{"compound": "NaBaFeH7", "space_group": "Pmn21", "method": "DFT-PBEsol", "heat of formation [eV/atom]": -0.4}
{"compound": "monoclinic Ti5Se8", "space_group": "C2/m", "method": "r²SCAN+D4", "heat of formation [eV/atom]": -1.4}
{"compound": "triclinic NaSbBr2F2", "space_group": "P-1", "method": "DFT (r2SCAN)", "heat of formation [eV/atom]": -1.9}
{"compound": "tetragonal CaYPS", "space_group": "P4/mmm", "method": "hybrid DFT (HSE06)", "heat of formation [eV/atom]": -2.0}
{"compound": "tetragonal RbF2", "space_group": "I4/mmm", "method": "hybrid DFT (HSE06)", "heat of formation [eV/atom]": -1.8}
{"compound": "trigonal Zr2S", "space_group": "P-3m1", "method": "r²SCAN+rVV10", "heat of formation [eV/atom]": -1.3}
{"compound": "tetragonal Mg2PdIn2", "space_group": "P4/mmm", "method": "r²SCAN+rVV10", "heat of formation [eV/atom]": -0.3}
{"compound": "PtThO", "space_group": "P4/nmm", "method": "hybrid DFT (HSE06)", "heat of formation [eV/atom]": -2.5}
{"compound": "tetragonal ThIr2BeSi", "space_group": "I4mm", "method": "DFT (r2SCAN)", "heat of formation [eV/atom]": -1.0}
{"compound": "tetragonal ordered SrMg1.5Hg2.5", "space_group": "P4/mbm", "method": "DFT (r2SCAN)", "heat of formation [eV/atom]": -0.3}
{"compound": "rhombohedral copper indium phosphorus selenide (CuInP2Se6)", "space_group": "R3", "method": "HSE06+D3", "heat of formation [eV/atom]": -0.3}
{"compound": "tetragonal Nb4Hg", "space_group": "I4/mmm", "method": "optB86b-vdW", "heat of formation [eV/atom]": 0.1}
{"compound": "hexagonal CsYO2", "space_group": "P63/mmc", "method": "hybrid DFT (HSE06)", "heat of formation [eV/atom]": -2.7}
{"compound": "orthorhombic LaPSeS3", "space_group": "Pnnm", "method": "r²SCAN+rVV10", "heat of formation [eV/atom]": -1.2}
{"compound": "cubic RuPtP", "space_group": "F-43m", "method": "DFT (r2SCAN)", "heat of formation [eV/atom]": -0.5}
{"compound": "rhombohedral NaZrTcH6", "space_group": "R-3m", "method": "DFT (r2SCAN)", "heat of formation [eV/atom]": -0.4}
{"compound": "hexagonal lanthanum fluoroselenide (LaSeF)", "space_group": "P63/mmc", "method": "DFT (r2SCAN)", "heat of formation [eV/atom]": -3.3}
{"compound": "tetragonal lithium tetrahydrogallate (LiGaH4)", "space_group": "I-4", "method": "r²SCAN+rVV10", "heat of formation [eV/atom]": -0.1}
{"compound": "Bi2Te3-type In2Te3", "space_group": "R-3m", "method": "rev-vdW-DF2", "heat of formation [eV/atom]": -0.2, "experimental value": "In2Te3 (cubic, F-43m): formation enthalpy -191 kJ/mol"}
{"compound": "CsSn(CO3)F", "space_group": "Cm", "method": "DFT (r2SCAN)", "heat of formation [eV/atom]": -1.9}
{"compound": "Ba2PbCl6", "space_group": "Fmm2", "method": "DFT (r2SCAN)", "heat of formation [eV/atom]": -2.4}
{"compound": "foordite tin niobate", "method": "DFT (r2SCAN)", "heat of formation [eV/atom]": -2.6}
{"compound": "fischesserite Ag3AuSe2", "method": "r²SCAN+rVV10", "heat of formation [eV/atom]": -0.1, "experimental value": "formation enthalpy -77.17 kJ/mol (powder, 298.15 K, EMF of solid-state galvanic cells)"}
{"compound": "cubic Cs3SbO4", "space_group": "I-43m", "method": "r²SCAN+rVV10", "heat of formation [eV/atom]": -1.7}
{"compound": "Ba2YAgO5", "space_group": "P4/mmm", "method": "DFT (r2SCAN)", "heat of formation [eV/atom]": -2.5}
{"compound": "Ba2SmTaO6", "space_group": "R-3", "method": "DFT (r2SCAN)", "heat of formation [eV/atom]": -3.4}
{"compound": "trigonal ordered K1.5Na0.5PO3F", "space_group": "P-3m1", "method": "r²SCAN+rVV10", "heat of formation [eV/atom]": -2.6}
{"compound": "Th3Cd2C", "space_group": "P4132", "method": "DFT-PBEsol", "heat of formation [eV/atom]": -0.2}
{"compound": "RbBiZnTe3", "space_group": "Cmcm", "method": "r²SCAN+rVV10", "heat of formation [eV/atom]": -0.7}
{"compound": "hexagonal CsScBr3", "space_group": "P63/mmc", "method": "r²SCAN+rVV10", "heat of formation [eV/atom]": -1.9}
{"compound": "LiTi2Zn2Al", "space_group": "P4/mmm", "method": "DFT-PBEsol", "heat of formation [eV/atom]": -0.3}
{"compound": "TlF", "space_group": "I41/amd", "method": "rev-vdW-DF2", "heat of formation [eV/atom]": -1.8, "experimental value": "TlF (Pbcm): formation enthalpy -324.7 kJ/mol (298 K)"}